First-principles data

| formula | space group | system | method | remark | result | experimental value |
|---|---|---|---|---|---|---|
| Bi2Te2Se | - | isolated sheet, -1% in-plane biaxial strain | DFT-PBEsol | - | electron affinity 4.4 eV | - |
| Mg4As2O9 | P-3c1 | 67% unlike-species pairs, P-3c1 ordering | DFT (r2SCAN) | doubtful: it includes the strain energy of another functional's geometry | energy relative to the P-3c1 order with 50% unlike pairs 77.61 meV/atom | - |
| SnSeTe | R3m | - | PBE+D3(BJ) | - | density of states within about 0.2 eV of the Fermi level 0.599 states/eV per atom; mean Fermi velocity 6.660 10⁵ m/s | - |
| WMoSe2Te2 | Imm2 | +2% axial strain in the [001] direction | PBE+D3(BJ) | - | mean electron effective mass 0.54 m_e | - |
| Ga3InP3Sb | Pmm2 | - | DFT (r2SCAN) | - | formation energy -0.4 eV/atom | - |
| Cd2SnGeO6 | R3 | - | DFT-PBE | - | hole mass (harmonic mean over directions) 2.072 m_e | - |
| AgIn2 | I4/mmm | at 1.5 GPa | SevenNet-0 (machine-learned potential) | - | volume 22 Å³/atom | AgIn2 (I4/mcm) at ambient pressure: volume 22.17 Å³/atom (diffraction) |
| In4Ga4SSe7 | P3m1 | - | PBE+D3(BJ) | - | volume 26 Å³/atom | - |
| zinc-blende magnesium sulfide | - | +0.75% axial strain in the [111] direction | PBE+D3(BJ) | without LO-TO splitting | highest zone-center phonon frequency 342 cm-1 | unstrained MgS (Fm-3m): highest zone-centre phonon 240 cm⁻¹ (infrared spectroscopy) |
| K4PBr | R-3m | - | DFT-PBEsol | - | elastic constant C44 5.91 GPa | - |
| Ca2MgH4P2O10 | P-1 | -2% biaxial strain in the (001) plane | MACE-MPA-0 (machine-learned potential) | - | volume 10 Å³/atom | unstrained Ca2MgH4P2O10 (P-1): volume 9.77 Å³/atom (diffraction) |
| titanium vanadium tungsten nitride (TiVW2N2) | C222_1 | -3% biaxial strain parallel to (001) | DFT (LDA) | - | volume 11 Å³/atom | - |
| intermetallic AlCo2 | Fd-3m | - | MACE-MPA-0 (machine-learned potential) | - | volume 12 Å³/atom | - |
| B2 MgAg | Pm-3m | - | DFT-PBEsol | - | volume 18 Å³/atom | volume 18.00 Å³/atom (diffraction) |
| Sn4GeC3 | P-43m | - | PET-MAD-S 1.6 (machine-learned potential) | without LO-TO splitting | highest zone-center phonon frequency 535 cm-1 | - |
| intermetallic CdSmPd | P-62m | - | DFT-PBEsol | - | volume 22 Å³/atom | - |
| Ge2Si | C2/m | -0.5% biaxial strain parallel to (010) | DFT-PBEsol | - | volume 22 Å³/atom | - |
| body-centered tetragonal zinc oxide | - | at a pressure of 4.5 GPa | SevenNet-l3i5 (machine-learned potential) | without LO-TO splitting | highest zone-center phonon frequency 564 cm-1 | ZnO (P63mc) at ambient pressure: highest zone-centre phonon 551.7 cm⁻¹ (single crystal, 10 K, inelastic neutron scattering) |
| GdRu4Ga8 | I4/mmm | - | DFT-PBEsol | - | net magnetic moment 0.5 μB/atom | - |
| TiTaN2 | R-3m | - | DFT-PBE | - | density of states within about 0.2 eV of the Fermi level 0.434 states/eV per atom; mean Fermi velocity 7.901 10⁵ m/s; shear modulus (Hill average) 162.2 GPa; Young's modulus (Hill average) 411.8 GPa; elastic constant C11 500.0 GPa; elastic constant C12 164.0 GPa | - |
| GeSi3 | R3m | -1% biaxial strain parallel to (0001) | GFN1-xTB (tight binding) | without LO-TO splitting | highest zone-center phonon frequency 458 cm-1 | Si0.75Ge0.25 (diamond-type random alloy, Fd-3m): highest zone-centre phonon 502 cm⁻¹ (film, 300 K, Raman scattering) |
| gadolinium ruthenium manganese oxide (Gd2RuMnO6) | Fm-3m | - | HSE03 | - | net magnetic moment 1.7 μB/atom | - |
| intermetallic FePtPdNi | Pmmm | at a pressure of 16 GPa | DFT-PBE | - | volume 13 Å³/atom | - |
| Ge5SiN8 | I-4 | under +4.5% shear between [100] and [001] | DFT (r2SCAN) | - | static dielectric constant 11 | - |